{"formula": "full-Heusler Ni₂MnSn", "xc": "TPSS", "magnetic moment [μB/atom]": 1.0, "lab value": "saturation moment per atom = 1.012 μB (saturation magnetisation)"}
{"formula": "Fe2TaNbO8", "sg": "Imm2", "xc": "SCAN", "remark": "not the ground state", "magnetic moment [μB/atom]": 0.8}
{"formula": "MgFeO3", "sg": "R-3", "case": "+2% uniaxial strain along [0001]", "xc": "LDA+U", "magnetic moment [μB/atom]": 0.8}
{"formula": "VTaSe₄", "sg": "Cmmm", "case": "uniaxially strained by -1.5% along [001]", "xc": "PBE", "magnetic moment [μB/atom]": 0.3}
{"formula": "Sr₂RuSnO₆", "sg": "C2/m", "case": "uniaxially strained by +1% along [001]", "xc": "PBE", "magnetic moment [μB/atom]": 0.2}
{"formula": "V₆Ni₁₆Si₇", "sg": "Fm3̄m", "xc": "PBE", "magnetic moment [μB/atom]": 0.2}
{"formula": "CdCrAlO₄", "sg": "Imma", "xc": "r2SCAN", "magnetic moment [μB/atom]": 0.4}
{"formula": "Co₂PtNi", "sg": "Pmmm", "xc": "LDA", "magnetic moment [μB/atom]": 1.1}
{"formula": "FeCoPdNi", "sg": "Pmmm", "xc": "PBE", "magnetic moment [μB/atom]": 1.4, "lab value": "FeCoPdNi (alloy, Fm-3m): saturation moment per atom = 1.453 μB (50 K, isothermal magnetization)"}
{"formula": "GdAgS₂", "sg": "R3m", "case": "-3.6% (0001) biaxial strain", "xc": "LDA", "magnetic moment [μB/atom]": 1.7}
{"formula": "CuCo₂O₄", "sg": "R3m", "xc": "PBEsol", "magnetic moment [μB/atom]": 0.2}
{"formula": "Mn₂IrPd", "sg": "C2/m", "case": "+1% (001) biaxial strain", "xc": "PBEsol", "magnetic moment [μB/atom]": 0.0}
{"formula": "MnFePtNi", "sg": "Cmmm", "xc": "PBEsol", "magnetic moment [μB/atom]": 1.7}
{"formula": "CsKMnH₆", "sg": "F4̄3m", "xc": "HSE06", "magnetic moment [μB/atom]": 0.3}
{"formula": "TmFe₂In", "sg": "Fm3̄m", "xc": "r2SCAN", "magnetic moment [μB/atom]": 1.8}
{"formula": "V₂Sn₃S₈Se₂", "sg": "P3m1", "xc": "r2SCAN", "magnetic moment [μB/atom]": 0.1}
{"formula": "V6Mn7Ga13", "sg": "R-3m", "xc": "PBE", "magnetic moment [μB/atom]": 0.2}
{"formula": "ordered MnSe₀.₅Te₀.₅", "sg": "P2/m", "xc": "HSE06", "magnetic moment [μB/atom]": 0.0}
{"formula": "RbNa2MnO3", "sg": "Pnma", "xc": "r2SCAN", "magnetic moment [μB/atom]": 0.6}
{"formula": "Cs₂CoC₂O₆", "sg": "Fdd2", "xc": "r2SCAN", "magnetic moment [μB/atom]": 0.0}
{"formula": "La2TiMnO6", "sg": "Fm-3m", "xc": "r2SCAN", "magnetic moment [μB/atom]": 0.1}
{"formula": "DyTaO4", "sg": "P2/c", "case": "-1% uniaxial strain along [010]", "xc": "SCAN", "remark": "not the ground state", "magnetic moment [μB/atom]": 0.8}
{"formula": "Fe₇CoMnNi₅", "sg": "P4mm", "xc": "PBEsol", "remark": "doubtful", "magnetic moment [μB/atom]": 1.3}
{"formula": "Sr₂RuNbO₆", "sg": "C2/m", "case": "uniaxially strained by -2% along [010]", "xc": "PBEsol", "magnetic moment [μB/atom]": 0.1}